First-principles data

According to DFT-r2SCAN, La2Ir2AsPO2 [P4mm] has a mean Bader atomic volume of lanthanum of 19.2 Å^3, a mean Bader atomic volume of iridium of 19.5 Å^3, a mean Bader atomic volume of arsenic of 20.6 Å^3, a mean Bader atomic volume of phosphorus of 18.0 Å^3 and a mean Bader atomic volume of oxygen of 13.2 Å^3.
According to DFT-r2SCAN, NbNi9Sn2 [P4/mmm] has a V_zz(Nb) of 2.52 ×10²¹ V/m², an EFG asymmetry parameter η at the Nb site of 0.00, an absolute value of eQV_zz/h at the niobium nucleus of 19.5 MHz, a max. NQR freq. (Nb) of 3.25 MHz, a V_zz(Sn) of 1.09 ×10²¹ V/m² and an EFG asymmetry parameter η at the Sn site of 0.00.
At the DFT-r2SCAN level, Ca14Si19 [R-3c] shows a theoretical band gap of 0.00 eV.
At the DFT-r2SCAN level, Ga2MgNiPd4 [P4/mmm] shows a n(Ni 3d) per atom summed over filled states of 8.9, an occupied Ni 3d band center relative to the Fermi level of -1.10 eV, a n(Pd 4d) per atom summed over filled states of 9.4, an occupied Pd 4d band center relative to the Fermi level of -3.55 eV, a n(Ga 4s) per atom summed over filled states of 1.3 and an occupied Ga 4s band center relative to the Fermi level of -7.16 eV.
According to DFT-r2SCAN, SiSnY [Cmcm] has a second-order elastic constant C44 of 40.9 GPa, a second-order elastic constant C55 of 79.1 GPa and a second-order elastic constant C66 of 54.2 GPa.
At the DFT-r2SCAN level, the 193Ir nuclear gamma resonance (NGR) spectrum of BaIrSn [C2/m] shows an isomer shift at Ir nuclei with respect to a metallic Ir absorber of 0.33 mm/s.
According to DFT-r2SCAN, CuMgRhZn [F-43m] has a mean net atomic charge of Mg from Bader analysis of 1.59 e, a mean net atomic charge of Rh from Bader analysis of -1.30 e, a mean net atomic charge of Cu from Bader analysis of -0.42 e and a mean net atomic charge of Zn from Bader analysis of 0.13 e.
At the r2SCAN+rVV10 level, CaCl8Li2Np [P-1] shows an atomic volume of 26.1 Å3/atom.
According to DFT-r2SCAN, Al2ScY2 [P4/mbm] has a plasma energy of 2.13 eV, an RMS Fermi velocity of 2.33 ×10⁵ m/s, a product of resistivity and mean free path of 27.3 ×10⁻¹⁶ Ω m², a smallest intraband plasma frequency of 1.95 eV, a largest intraband plasma frequency of 2.46 eV and a best-axis ρλ of 20.0 ×10⁻¹⁶ Ω m².
At the DFT-r2SCAN level, Au2Pd3V2 [P-1] shows a max. atomic-sphere spin moment m_s of 1.73 μB.
At the DFT-r2SCAN level, AuPd14Zr [P4/mmm] shows an atomic volume of 15.4 Å3/atom.
At the DFT-r2SCAN level, Au3Hf [I4/mmm] shows a L* (CIELAB colour) of 75, a CIE 1976 a* coordinate of 3, a b* value of 11 and a C* value in CIELAB color space of 11.
According to DFT-r2SCAN, IrPtSc2 [P4/mmm] has a shear modulus of 43.7 GPa, a Young's modulus of 121 GPa, a lateral contraction ratio ν of 0.38, a mass density of 11.6 g/cm^3, a bulk modulus of 165 GPa and a universal anisotropy of 3.4.
At the DFT-r2SCAN level, Cr2Ga2V3 [C2/m] shows a V 3d partial density of states at the Fermi level per eV per V atom of 1.02, a Cr 3d partial density of states at the Fermi level per eV per Cr atom of 0.47, a Ga 4s partial density of states at the Fermi level per eV per Ga atom of 0.009 and a Ga 4p partial density of states at the Fermi level per eV per Ga atom of 0.11.
At the DFT-r2SCAN level, Fr2OsO2F4 [C2/m] shows a NN Os–O separation of 1.74 Å, a NN Os–F separation of 1.99 Å and a NN Fr–F separation of 3.21 Å.
According to DFT-r2SCAN, Ni4In [I4/m] has an atomic volume of 12.3 Å3/atom.
According to r2SCAN+rVV10, Er2HoLi3Te6 [C2/m] has an electron DOS mass m_de of 1.1 m₀, an effective DOS N_c (T = 300 K) of 2.8e+19 cm⁻³, an energy separation to the next conduction band of 0.40 eV, a hole effective mass of 0.58 m₀, a valence-band density-of-states effective mass of 2.0 m₀ and a N_v at 300 K of 7e+19 cm⁻³.
According to DFT-r2SCAN, In2SnTeO8 [Cmmm] has an electron DOS mass m_de of 0.23 m₀, an effective DOS N_c (T = 300 K) of 2.8e+18 cm⁻³, an energy separation to the next conduction band of 4.03 eV, a hole effective mass of 1.8 m₀, a valence-band density-of-states effective mass of 1.7 m₀ and a N_v at 300 K of 5.7e+19 cm⁻³.
According to DFT-r2SCAN, Hf2PdSi2 [C2/m] has a ΔH_f of -0.89 eV atom⁻¹.
According to DFT-r2SCAN, Al4NiY [Pmma] has a ΔH_f of -0.52 eV atom⁻¹. As measured, Al4NiY (Cmcm) has a formation enthalpy of -327 kJ/mol, or -0.5649 eV/atom (high-temperature direct synthesis calorimetry).
According to DFT-r2SCAN, AgAl2 [P4/nmm] has an absorptive part of the interband relative permittivity at 3 eV of 7.2 and an absorptive part of the interband relative permittivity at 5 eV of 1.8.
At the DFT-r2SCAN level, VCrRh2 [P4/mmm] shows a ΔH_f of -0.28 eV atom⁻¹.
According to DFT-r2SCAN, TlBe2(BO3)F2 [R32] has a m_e* of 0.57 m₀.
At the DFT-r2SCAN level, Fe9Mo2Nb [R-3m] shows a n(Nb 4d) per atom summed over filled states of 4.3, an occupied Nb 4d band center relative to the Fermi level of -2.57 eV, a n(Mo 4d) per atom summed over filled states of 5.4, an occupied Mo 4d band center relative to the Fermi level of -2.40 eV, a n(Fe 3d) per atom summed over filled states of 6.7 and an occupied Fe 3d band center relative to the Fermi level of -2.70 eV.
According to r2SCAN+U, MnO7P2Zn [P-1] has an absolute value of eQV_zz/h at the manganese nucleus of 66.6 MHz and a max. NQR freq. (Mn) of 18.0 MHz.
According to DFT-r2SCAN, H9Rb2Re [P-62m] has a m_e* of 1.90 m₀.
At the DFT-r2SCAN level, La2Si3O9 [C2/m] shows a m_e* of 9.80 m₀.
At the DFT-r2SCAN level, Cu4Ga6La [P-6m2] shows a n(Ga 4s) per atom summed over filled states of 1.2, an occupied Ga 4s band center relative to the Fermi level of -6.53 eV, a n(Ga 4p) per atom summed over filled states of 2.2 and an occupied Ga 4p band center relative to the Fermi level of -4.01 eV.
According to DFT-r2SCAN, Mg4AuIn [Pmmm] has a NN Mg–Au separation of 2.78 Å and a NN Mg–In separation of 3.00 Å.
At the DFT-r2SCAN level, HfPt4Sb4Zr2 [I-42m] shows a shear modulus of 53.2 GPa, a Young's modulus of 140 GPa, a lateral contraction ratio ν of 0.31, a mass density of 10.6 g/cm^3, a bulk modulus of 125 GPa and a universal anisotropy of 0.15.
At the DFT-r2SCAN level, Ba2GaSi [Amm2] shows a magnetization of 0.051 T and a spin polarisation at the Fermi level of -23 %.
According to DFT-HSE06, BeS2Zn [Pmn2_1] has a theoretical band gap of 3.90 eV.